Computed values

Task: estimate the r2SCAN result for Zr2TlS4 (P2_1/m).
Answer: bulk modulus 40 GPa

Q: What does r2SCAN give for Al5Lu5SrSiO18 (P2_1)?
A: The bulk modulus is 213 GPa.

Q: What does r2SCAN give for GaCu6Ge (P-6m2)?
A: The bulk modulus is 146 GPa.

Q: What does r2SCAN+U give for NiZnSi2O6 (C2/c)?
A: The bulk modulus is 109 GPa.

Task: estimate the r2SCAN+U result for TiWO4 (P2/m).
Answer: bulk modulus 242 GPa

Task: estimate the r2SCAN+rVV10 result for Ir9La4Si2 (P-3m1).
Answer: bulk modulus 195 GPa

Q: What does r2SCAN give for Hf4KCsSb4ON (P4/mmm)?
A: The bulk modulus is 42 GPa.

Task: estimate the r2SCAN+rVV10 result for cadmium(II) sulfide (R-3).
Answer: bulk modulus 50 GPa
Experiment gives CdS (wurtzite, P63mc) a bulk modulus of 62 GPa (298 K).

Task: estimate the r2SCAN result for Co2W5Sc4Li2Na (P4/mmm).
Answer: bulk modulus 59 GPa

Task: estimate the r2SCAN result for chalcopyrite cadmium germanium phosphide (I-42d).
Answer: bulk modulus 74 GPa

Q: What does r2SCAN+rVV10 give for CuRhP2O7 (P21)?
A: The bulk modulus is 84 GPa.

Task: estimate the r2SCAN+U result for MoAg2O5 (P-1).
Answer: bulk modulus 60 GPa

Task: estimate the r2SCAN result for Mg3Ag2Li3Na4Te8 (P3m1).
Answer: bulk modulus 26 GPa

Task: estimate the r2SCAN result for AlCu6GdSb6F42 (P-1).
Answer: bulk modulus 18 GPa

Task: estimate the r2SCAN result for Nb18N19 (P-4m2).
Answer: bulk modulus 330 GPa

Q: What does r2SCAN give for BeB2C2 (Pmmn)?
A: The bulk modulus is 202 GPa.

Task: estimate the r2SCAN result for Be3GePN5 (Pna21).
Answer: bulk modulus 221 GPa

Q: What does r2SCAN+rVV10 give for In2SbAs (I-42d)?
A: The bulk modulus is 52 GPa.

Task: estimate the r2SCAN result for Ti3Mg2N2 (P6_3/mmc).
Answer: bulk modulus 112 GPa

Task: estimate the r2SCAN result for kappa-Mo4Zr9O3.
Answer: bulk modulus 165 GPa

Q: What does r2SCAN give for LaTiSbO6 (P2/c)?
A: The bulk modulus is 141 GPa.

Task: estimate the r2SCAN result for τ-boride Al2Co21B6.
Answer: bulk modulus 231 GPa

Q: What does r2SCAN give for alpha-gallia?
A: The bulk modulus is 235 GPa.
Experiment gives it a bulk modulus of 220 GPa (powder, synchrotron X-ray diffraction in a diamond-anvil cell).

Task: estimate the r2SCAN result for Pt4Ge3 (I-43d).
Answer: bulk modulus 92 GPa

Task: estimate the r2SCAN+rVV10 result for monoclinic dicopper tin trisulfide.
Answer: bulk modulus 78 GPa

Task: estimate the r2SCAN result for Pd8Th (I4/mmm).
Answer: bulk modulus 162 GPa

Task: estimate the r2SCAN result for B2AsP (Pna2_1).
Answer: bulk modulus 155 GPa

Task: estimate the r2SCAN+rVV10 result for CuGe2N3 (Cmc2_1).
Answer: bulk modulus 180 GPa

Task: estimate the r2SCAN result for Zn3Ni8Si13 (F-43m).
Answer: bulk modulus 165 GPa

Task: estimate the r2SCAN+rVV10 result for Ge2ON2 (Imm2).
Answer: bulk modulus 82 GPa

Q: What does r2SCAN+rVV10 give for SnHgK2S4 (I-42m)?
A: The bulk modulus is 29 GPa.

Q: What does r2SCAN give for Sn3NbOF11 (P1)?
A: The bulk modulus is 18 GPa.